Simulation summary

According to rVV10, ZrTiSe4 (space group P2/m) has a volume per atom of 24.2 A^3/atom. In experiments on it, the volume is 23.13 Å³/atom (diffraction).
At the MACE-MPA-0 (machine-learned potential) level, Al3Ga2N4P2Sc (space group Cm) ((001) biaxial strain, ε = -1%) shows a volume per atom of 14.6 A^3/atom.
At the N12-SX level, PTa (space group I41md) shows a volume per atom of 15.7 A^3/atom.
At the r2SCAN-L level, TiNbAl6 (space group Cmme) (at 8 GPa) shows a volume per atom of 14.7 A^3/atom.
At the MEAM (force field) level, Co5Cu (space group Cmmm) ((100) biaxial strain, ε = +0.75%) shows a volume per atom of 11.4 A^3/atom.
At the DFT-r2SCAN level, CaGa2PdZn (space group I-4m2) (at p = 2.5 GPa) shows a volume per atom of 18.3 A^3/atom.
At the SevenNet-l3i5 (machine-learned potential) level, HgInSbSe (space group R3m) shows a volume per atom of 34.0 A^3/atom.
At the HSE12 level, rock-salt ScN (space group Fm-3m) (-0.75% biaxial strain in the (110) plane) shows a volume per atom of 11.2 A^3/atom. In the lab, unstrained ScN (Fm-3m) shows a volume of 10.94 Å³/atom (diffraction).
At the DFT-PBEsol level, Nb3Pt4 (space group I4/mmm) shows a volume per atom of 16.2 A^3/atom.
According to HSE12, SnAu (space group R-3m) (remark: doubtful: it relaxed to a cell whose proportions differ from the given one's by over 8%) has a volume per atom of 22.2 A^3/atom. Experiment gives SnAu (P63/mmc) a volume of 22.35 Å³/atom (diffraction).
At the DFT-r2SCAN level, ilmenite-type NiO3Ti shows a volume per atom of 10.0 A^3/atom. In the lab, it shows a volume of 10.11 Å³/atom (diffraction).
According to DFT-PBEsol, NiPb2Sr (space group Cmcm) has a volume per atom of 26.0 A^3/atom.
At the DFT (LDA) level, IrMnRhV (space group Pmmm) ((001) biaxial strain, ε = +4.5%) shows a volume per atom of 13.1 A^3/atom.
According to DFT-r2SCAN, Ag2S4SbSn (space group P2/m) has a volume per atom of 20.8 A^3/atom.
According to r2SCAN+rVV10, Bi2Ga2Te5 (space group P-3m1) has a volume per atom of 30.3 A^3/atom.
According to DFT-PBEsol, MgNa2Se4Si (space group I-42m) has a volume per atom of 27.3 A^3/atom.
At the MACE-MPA-0+D3(BJ) (machine-learned potential) level, Cl2OZn2 (space group Fddd) shows a volume per atom of 17.1 A^3/atom.
At the DFT-r2SCAN level, Al3InP4 (space group P-4m2) shows a volume per atom of 21.7 A^3/atom.
According to PET-OMAD-S (machine-learned potential), Mg2O4Ti (space group Imma) ((010) biaxial strain, ε = -1.6%) has a volume per atom of 10.5 A^3/atom.
According to DFT-r2SCAN, InRbTe (space group Cmcm) has a volume per atom of 39.7 A^3/atom.
At the DFT-PBEsol level, CuNb9 (space group Cmmm) shows a volume per atom of 16.9 A^3/atom.
According to DFT-r2SCAN, InN4ScY2 (space group Pmmm) has a volume per atom of 13.5 A^3/atom.
According to DFT-r2SCAN, Pb4SrTe5 (space group R-3m) (+0.8% biaxial strain in the (0001) plane) has a volume per atom of 35.9 A^3/atom.
According to SOGGA, Al2As3Ga5Sb4 (space group R3m) has a volume per atom of 25.9 A^3/atom.